crystal, space group, system, theory, remark, E_f [eV/atom], experimental value
A15 Mo3Si, -, -, PBEsol, -, -0.37, "formation enthalpy = -125 kJ/mol (give or take 0.016, at 298 K, by combustion calorimetry)"
Cd2 Co2 Cu1 Fe2 Ni1, P-4m2, -, r2SCAN, doubtful: it includes the strain energy of another functional's geometry, 0.21, -
Nb1 Ta1 Ti6, Pmm2, "m/n superlattice, m = 1, n = 1", r2SCAN, -, 0.06, -
Fe1 Se2 Zr6, P-62m, -, PBEsol, -, -0.76, -
ScAlTe3, Pmm2, 2 + 2 superlattice, MS1, -, -0.73, -
Au5 Pt1, P4/mmm, -, PET-MAD-S 1.6 (machine-learned potential), -, 0.02, -
Nb2Co3Ru, R-3m, -, PBEsol, -, -0.16, -
Ba1 Ge1 Hg1, P63/mmc, -, r2SCAN, -, -0.62, -
Rb2SrCaAsP, Pm, 2 + 2 superlattice, r2SCAN, -, -0.95, -
Ag3 Cu3 Sn2, P21/m, "m/n superlattice, m = 2, n = 2", PET-OMat-S (machine-learned potential), -, 0.02, -
BaSrAu2Si2, P-6m2, 3 + 3 superlattice, MS-PBEl, doubtful: it includes the strain energy of another functional's geometry, -0.61, -
BaS3, Aea2, -, r2SCAN, -, -1.27, -